DFT results

When Na2TiTeO6 (R3) is calculated with r2SCAN, at 300 K with vibrations, the V(300 K) from r2SCAN with phonon contributions is 12.58 Å³ per atom.

When yttrium fluoroselenide (P42/mmc) is calculated with r2SCAN, at 300 K with vibrations, the V(300 K) from r2SCAN with phonon contributions is 23.84 Å³ per atom. Experimentally, YSeF (Pnma) has a volume of 21.28 Å³/atom (diffraction).

When lead metaborate (Pbcn) is calculated with r2SCAN, at 300 K with vibrations, the V(300 K) from r2SCAN with phonon contributions is 12.77 Å³ per atom.

When cadmium hydroxide (Pmn21) is calculated with r2SCAN+D4, at 300 K with vibrations, the V(300 K) from r2SCAN with phonon contributions is 9.89 Å³ per atom. As measured, Cd(OH)2 (Cm) has a volume of 9.85 Å³/atom (diffraction).